{"compound": "ordered Mg0.75Zn0.25O", "space_group": "Pmm2, orthorhombic", "method": "r2SCAN+D3(BJ)", "remark": "doubtful: it includes the strain energy of another functional's geometry", "formation energy [eV per atom]": -2.7}
{"compound": "ZrSc2Pt3Pd3In3", "space_group": "Imm2, orthorhombic", "method": "DFT (PBEsol)", "formation energy [eV per atom]": -0.9}
{"compound": "intermetallic MgPd5", "space_group": "Cmmm, orthorhombic", "method": "r2SCAN+SOC", "formation energy [eV per atom]": -0.3}
{"compound": "CsInCl3 (cesium indium chloride)", "space_group": "Fm-3m, cubic", "method": "SevenNet-0 (machine-learned potential)", "formation energy [eV per atom]": -1.5}
{"compound": "Rb2NaBeF6 (rubidium sodium beryllium fluoride)", "space_group": "Fm-3m, cubic", "method": "DFT (PBEsol)", "formation energy [eV per atom]": -2.6}
{"compound": "ordered SnS0.8Te0.2", "space_group": "R-3m, rhombohedral", "method": "PET-OMat-S (machine-learned potential)", "formation energy [eV per atom]": -0.4}
{"compound": "TiGaSi (titanium gallium silicide)", "space_group": "Cmcm, orthorhombic", "method": "SevenNet-0 (machine-learned potential)", "formation energy [eV per atom]": -0.5}
{"compound": "CsKSe", "space_group": "P42/mmc", "method": "PET-OMat-S (machine-learned potential)", "formation energy [eV per atom]": -1.1}
{"compound": "Ca2ZnNi2", "space_group": "Immm", "method": "PET-OMat-S (machine-learned potential)", "formation energy [eV per atom]": -0.3}
{"compound": "TaCr", "space_group": "Pm-3m", "method": "HSE06 hybrid DFT", "remark": "doubtful: it includes the strain energy of another functional's geometry", "formation energy [eV per atom]": 0.5}
{"compound": "In6AlP7 (indium aluminum phosphide)", "space_group": "R3m, rhombohedral", "method": "PET-OMat-S (machine-learned potential)", "formation energy [eV per atom]": -0.3}
{"compound": "Mo2SnN (molybdenum tin nitride)", "space_group": "R3m, rhombohedral", "method": "DFT (PBEsol)", "formation energy [eV per atom]": -0.1}
{"compound": "Mo3S5Te", "space_group": "P3m1, trigonal", "method": "HSE06 hybrid DFT", "remark": "doubtful: it includes the strain energy of another functional's geometry", "formation energy [eV per atom]": -0.5}
{"compound": "Sr2PbO4 (strontium lead oxide)", "space_group": "P21/m, monoclinic", "method": "DFT (PBEsol)", "formation energy [eV per atom]": -1.9, "experimental value": "Sr2PbO4 (Pbam): formation enthalpy -1565 kJ/mol (powder, 298.15 K, isoperibol solution calorimetry in 6M HCl)"}
{"compound": "intermetallic Rb2LiBi", "space_group": "Cmcm, orthorhombic", "method": "MS0", "formation energy [eV per atom]": -0.4}
{"compound": "ordered Rb0.5K0.5NbO3", "space_group": "I4mm, tetragonal", "method": "RPA@r2SCAN", "formation energy [eV per atom]": -2.7}
{"compound": "Ca6Mg2N", "space_group": "Fm-3m", "method": "SOGGA", "formation energy [eV per atom]": -0.3}
{"compound": "LuZnNO", "space_group": "P4/mmm, tetragonal", "method": "DFT-LDA", "remark": "doubtful: it includes the strain energy of another functional's geometry", "formation energy [eV per atom]": -1.9}
{"compound": "Au2In2SnSb (gold indium tin antimonide)", "space_group": "R3m, rhombohedral", "method": "PET-OMAD-S (machine-learned potential)", "formation energy [eV per atom]": -0.2}
{"compound": "intermetallic HfIrCu", "space_group": "Cmcm, orthorhombic", "method": "rVV10", "remark": "doubtful: it includes the strain energy of another functional's geometry", "formation energy [eV per atom]": -0.6}
{"compound": "MgSn", "space_group": "Pm-3m", "method": "rVV10", "remark": "doubtful: it includes the strain energy of another functional's geometry", "formation energy [eV per atom]": -0.1}
{"compound": "NaAlSnTe3Se", "space_group": "P1", "method": "r2SCAN meta-GGA", "formation energy [eV per atom]": -0.6}
{"compound": "Cs3AgTe (cesium silver telluride)", "space_group": "P63/m, hexagonal", "method": "rev-vdW-DF2", "remark": "doubtful: it includes the strain energy of another functional's geometry", "formation energy [eV per atom]": -0.6}
{"compound": "Y4AlGa3O12", "space_group": "P-1", "method": "DFT (PBEsol)", "formation energy [eV per atom]": -3.0}
{"compound": "ScZnGaSi (scandium zinc gallium silicide)", "space_group": "Pmmm, orthorhombic", "method": "mBEEF", "formation energy [eV per atom]": -0.4}
{"compound": "AuCu2PSe4", "space_group": "I-42m, tetragonal", "method": "r2SCAN+SOC", "formation energy [eV per atom]": -0.1}
{"compound": "SrCuRuGe2", "space_group": "I-4m2", "method": "HSE06 hybrid DFT", "formation energy [eV per atom]": -0.4}
{"compound": "intermetallic PdCu", "space_group": "R-3m, rhombohedral", "method": "PET-MAD-S 1.6 (machine-learned potential)", "formation energy [eV per atom]": -0.1, "experimental value": "PdCu (Pm-3m): formation enthalpy -25.3 kJ/mol"}
{"compound": "IrCoGeSi", "space_group": "Pmn21, orthorhombic", "method": "DFT (PBEsol)", "formation energy [eV per atom]": -0.5}
{"compound": "InCl2Br", "space_group": "Cm", "method": "PET-OMat-S+D3(BJ) (machine-learned potential)", "formation energy [eV per atom]": -1.3}
{"compound": "Mg2C", "space_group": "Fm-3m", "method": "PET-OMat-S (machine-learned potential)", "formation energy [eV per atom]": 0.2}
{"compound": "ordered BaZnSi0.5Ge0.5", "space_group": "P-6m2, hexagonal", "method": "mBEEF", "remark": "doubtful: it includes the strain energy of another functional's geometry", "formation energy [eV per atom]": -0.5}